When Ag2 Mg5 Sc4 (P2/m, #10) is calculated with r2SCAN, the heat of formation is -0.06 eV per atom.
We ran r2SCAN on Pd3 Pt1 Zn4 (Pmmm, #47) and found that its spectral reflectance R(λ) at 450 nm is 48 %, its spectral reflectance R(λ) at 550 nm is 54 %, its spectral reflectance R(λ) at 633 nm is 62 % and its spectral reflectance R(λ) at 650 nm is 64 %.
We ran r2SCAN on KGeNbO5 (C2/c) and found that its electron density-of-states effective mass is 1.4 mₑ, its effective conduction band density of states (300 K) is 4.2e+19 per cm³, its energy difference between the first and second conduction bands is 0.31 eV, its effective mass (holes) is 4.1 mₑ, its density of states effective mass of holes is 6.1 mₑ and its effective density of states at the valence band edge at 300 K is 3.7e+20 per cm³.
When C1 F5 Mn1 O3 Sr2 (P21/c, #14) is calculated with r2SCAN+U, the magnetisation μ0M is 0.29 T.
We ran r2SCAN on Cu1 In2 Sc1 (I4/mmm, #139) and found that its incompressibility is 81 GPa.
When Ba3 Hf2 La1 O9 (P-3m1, #164) is calculated with r2SCAN, the 5d-projected electron count per Hf site in the occupied bands is 1.8, the barycentre of the filled part of the Hf 5d band referenced to the Fermi energy is -2.59 eV, the 2p-projected electron count per O site in the occupied bands is 5.0 and the barycentre of the filled part of the O 2p band referenced to the Fermi energy is -1.50 eV.
When Al1 La2 Pt2 (C2/c, #15) is calculated with r2SCAN, the cell volume per atom is 23.1 Å³/atom.
When Li(NH3)B3H8 (Cc) is calculated with r2SCAN+rVV10, the heat of formation is -0.27 eV per atom.
When O3 Pb2 Rb2 (I213, #199) is calculated with r2SCAN, the 4p-projected electron count per Rb site in the occupied bands is 5.9, the band center ε_4p − E_VBM of occupied Rb states is -10.64 eV, the 6s-projected electron count per Pb site in the occupied bands is 1.6, the band center ε_6s − E_VBM of occupied Pb states is -6.68 eV, the 6p-projected electron count per Pb site in the occupied bands is 1.3 and the band center ε_6p − E_VBM of occupied Pb states is -2.67 eV.
When Ga6 Hf3 Mn2 (Pmmn, #59) is calculated with r2SCAN, the cell volume per atom is 16.5 Å³/atom. Experimentally, it has a volume of 16.38 Å³/atom (diffraction).
When Be3 Mn1 Ti4 (P4/mmm, #123) is calculated with r2SCAN, the heat of formation is -0.16 eV per atom.
When C9H21Bi (Pc) is calculated with r2SCAN+rVV10, the energy spacing of the two uppermost valence bands is 0.00 eV.
We ran r2SCAN+rVV10 on K4 Np3 S8 (R-3m, #166) and found that its 3p-projected electron count per K site in the occupied bands is 6.0, its band center ε_3p − E_VBM of occupied K states is -13.24 eV, its 6d-projected electron count per Np site in the occupied bands is 2.2, its 5f-projected electron count per Np site in the occupied bands is 3.9, its band center ε_5f − E_VBM of occupied Np states is -0.69 eV and its 3p-projected electron count per S site in the occupied bands is 4.7.
When Cm3CoAl3Ge2 (P-62m) is calculated with r2SCAN, the real relative permittivity (n² − k²) at 633 nm is 10 and the imaginary part of the dielectric function at 633 nm is 27.
When Ba3 Ir1 O6 Sc1 (R-3c, #167) is calculated with r2SCAN, the heat of formation is -2.72 eV per atom.
When K3NpCl6 (P21/c) is calculated with r2SCAN+rVV10, the energy separation to the next valence band of the same spin is 0.00 eV.
When Br2 O1 Os1 (Immm, #71) is calculated with HSE06, the size of the largest magnetic moment inside any osmium atomic sphere is 0.57 μ_B.
We ran r2SCAN+rVV10 on C14H11GdN2O11 (P-1, #2) and found that its B/G ratio is 1.95, its longitudinal speed of sound is 4.75 km s⁻¹, its transverse sound velocity is 2.62 km s⁻¹, its average sound speed v_avg is 2.92 km s⁻¹, its Debye temp. is 409 K and its minimum lattice thermal conductivity κ_min is 1.2 W/mK.
When C22H22O4 (P-1) is calculated with r2SCAN+rVV10, the incompressibility is 14 GPa.
We ran r2SCAN on Ga1 Pd4 Sn2 Sr1 (R-3m, #166) and found that its spectral reflectance R(λ) at 450 nm is 42 %, its spectral reflectance R(λ) at 550 nm is 57 %, its spectral reflectance R(λ) at 633 nm is 65 % and its spectral reflectance R(λ) at 650 nm is 67 %.
We ran r2SCAN on Cu1 Pd4 Sc1 (Cmmm, #65) and found that its absorption cross section per unit volume of a small sphere in water from 400 to 700 nm is 13 μm²/μm³ and its absorption cross section per unit volume of a small sphere in water from 700 to 1350 nm is 5.2 μm²/μm³.
When indium sulphide (Pbam, #55) is calculated with r2SCAN+rVV10, the effective mass of holes in the a direction is 0.60 mₑ, the hole effective mass along b is 1.6 mₑ and the hole eff. mass (c direction) is 1.9 mₑ.
We ran r2SCAN on Ir1 Mn4 Nb1 (F-43m, #216) and found that its modulus of the manganese nuclear quadrupole coupling e²Qq/h is 11.0 MHz and its position of the highest-frequency peak in the manganese NQR spectrum is 3.23 MHz.
When Ge1 La1 O5 Sc1 (C2/c, #15) is calculated with r2SCAN + SOC, the spin-splitting energy ΔE (VB) is 0.00 meV, the valence-band spin-splitting coefficient α is 0.00 eV Å, the SOC-induced conduction-band spin splitting is 0.00 meV and the CB spin-splitting coefficient α is 0.00 eV Å.